DFT results

Q: What does LDA give for K2CaH2Cl2 in P4/mmm (remark: doubtful: it includes the strain energy of another functional's geometry)?
A: The formation energy from the elements is -1.40 eV atom⁻¹.

Task: estimate the PBEsol result for ordered Cd₀.₂₅Hg₀.₂₅Zn₀.₅S in P3m1 (+1.2% biaxial strain parallel to (0001)) (remark: without LO-TO splitting).
Answer: highest Γ-point phonon frequency 328 cm⁻¹

Task: estimate the PBEsol result for wurtzite MgO (-3% biaxial strain parallel to (11-20)).
Answer: calculated minimum direct band gap 3.348 eV
In the lab, unstrained MgO (Fm-3m) shows a band gap of 7.8 eV.

Task: estimate the r2SCAN result for Au1 B1 O2 in R-3m.
Answer: ⟨v_F⟩ 2.810 10⁵ m/s

Q: What does PET-OMat-S (machine-learned potential) give for Mo1 O9 Te2 in P4/mmm?
A: The Hill shear modulus is 126.6 GPa, the Hill Young's modulus E_H is 299.9 GPa, the elastic tensor component C11 is 489.1 GPa, the elastic tensor component C12 is -2.84 GPa, the elastic tensor component C13 is -7.33 GPa and the elastic tensor component C33 is 481.1 GPa.

Task: estimate the PET-OMAD-S (machine-learned potential) result for GeSiN2O in P21 (-1% uniaxial strain along [010]).
Answer: average volume per atom 12.8 Å^3/atom

Q: What does HSE06 give for ordered Ca₀.₅Sr₀.₅Ti₀.₅Zr₀.₅O₃ in F-43m?
A: The calculated E_g is 4.00 eV.

Task: estimate the PBEsol result for stannite-type Cu₂ZnGeSe₄.
Answer: average volume per atom 21.5 Å^3/atom
In experiments on it, the volume is 21.73 Å³/atom (diffraction).

Task: estimate the LDA result for Br2 Cd1 in P-3m1.
Answer: average volume per atom 25.9 Å^3/atom

Task: estimate the LDA result for jacutingaite Pt₂HgSe₃.
Answer: lattice constant a 7.345 Å, length of lattice vector c 5.199 Å, density 11.32 g/cm3 and nearest-neighbor distance averaged over all atoms 2.512 Å
When Pt2HgSe3 (P-3m1) is measured, a = 7.348, c = 5.295 Å (jacutingaite, powder X-ray diffraction) and the density is 10.9 g/cm³ (jacutingaite, synthetic).

Task: estimate the PBE+D3 result for Ag2HBr in P4/nmm.
Answer: average volume per atom 17.6 Å^3/atom

Q: What does PBEsol give for rocksalt HfC in Fm-3m ((001) in-plane biaxial strain of +1%, no out-of-plane cell relaxation)?
A: The lowest optical-branch frequency at the BZ center (negative for an imaginary mode) is 421.5 cm⁻¹.

Task: estimate the HSE06@PBE result for RbAuSe in Cmcm.
Answer: calculated E_g 2.60 eV

Q: What does SevenNet-0+D3(BJ) (machine-learned potential) give for ordered Sn₀.₂₅Si₀.₇₅O₂ in Cmmm?
A: The formation energy from the elements is -2.42 eV atom⁻¹.

Q: What does LDA give for glaserite-type K₁.₅Na₀.₅SeO₄ in P-3m1 (under uniaxial strain of -3% in the [1-100] direction) (remark: doubtful)?
A: The hole effective mass (harmonic mean over directions) is 3.049 mₑ.

Task: estimate the PBEsol result for Sn8S7Se in P2/m.
Answer: average volume per atom 24.0 Å^3/atom

Q: What does PET-MAD-S 1.6 (machine-learned potential) give for ordered Zr₀.₂₅Ti₀.₇₅Si in Pmmm?
A: The lowest optical-branch frequency at the BZ center (negative for an imaginary mode) is -108.9 cm⁻¹.

Task: estimate the PW91 result for ordered Hf₁.₅Zr₀.₅TaN₃ in C2.
Answer: electronic density of states near the Fermi level (within about 0.4 eV) 0.343 states/eV per atom

Q: What does PBE give for C1 Ge1 Si2 in P3m1?
A: The formation energy from the elements is 0.36 eV atom⁻¹.

Q: What does PET-OMat-S (machine-learned potential) give for fcc In?
A: The average volume per atom is 27.5 Å^3/atom.
Measurements on In (I4/mmm) find a volume of 26.02 Å³/atom (diffraction).

Q: What does rev-vdW-DF2 give for N2 Sn1 Zn1 in P3m1 (with the lattice vectors of MnSnN₂)?
A: The nearest-neighbor distance averaged over all atoms is 1.981 Å and the mean distance between the zinc site and the 4 closest atoms is 2.225 Å.

Task: estimate the r2SCAN result for S1 Ta3 Te7 W1 in Pm.
Answer: electronic density of states near the Fermi level (within about 0.4 eV) 0.504 states/eV per atom

Task: estimate the LDA result for cubic NaTaO₃ (remark: doubtful).
Answer: hole effective mass (harmonic mean over directions) 1.583 mₑ

Task: estimate the LDA result for C1 N2 Ti3 in P-3m1 (+1.5% biaxial strain parallel to (0001)).
Answer: lowest optical-branch frequency at the BZ center (negative for an imaginary mode) 183.4 cm⁻¹